half-Heusler lithium zinc phosphide, V_Li^{0}, 24-site supercell by DFT-LDA (remark: doubtful) -> total spin moment per cell 0.319 Bohr magnetons, highest spin moment of any atom 0.021 Bohr magnetons
ZrPbSi3Ge5 [Imm2, #44] by DFT (PBEsol) -> mass density 5.075 g/cc, mean nearest-neighbour distance 2.467 angstrom, a-axis lattice constant 4.009 angstrom, cell parameter along the b axis 4.010 angstrom, unit-cell parameter c 30.36 angstrom, mean Pb–neighbor distance (4 nearest neighbors) 2.678 angstrom
cobalt rhodite (CoRh2O4) [I41/amd, #141], Sb_Co, sublattice concentration 1/4 by DFT (PBEsol) (remark: doubtful: the moment doesn't fit the electron count, so bands are partly filled on this k-mesh) -> total spin moment per cell 2.485 Bohr magnetons, highest spin moment of any atom 2.267 Bohr magnetons
PbZrO3 [Amm2] by MACE-MPA-0 (machine-learned potential) -> V/N 15.3 A^3/atom [expt.: volume 14.36 Å³/atom (diffraction)]
CuPt-ordered InP0.5As0.5 by PBE+D3 -> calculated HOMO-LUMO energy gap ΔEHL 0.072 eV
Ge3Si2C [P3m1, #156], V_C^{0}, 24-atom cell, chemical potentials of the pure elements by DFT (PBEsol) -> formation energy E_f -2.29 eV
SnSi4C5 [P3m1], neutral Si-on-C antisite (site 4 of 5), 40-atom cell by DFT (PBEsol) -> mean outward relaxation of the nearest neighbours around the defect 0.218 angstrom, largest displacement of a host atom 0.284 angstrom
In4AlP2As3 [C2, #5], (1 0 0) surface plane, thickness t = 14.0 Å by DFT (PBE) -> calculated minimum direct band gap 1.080 eV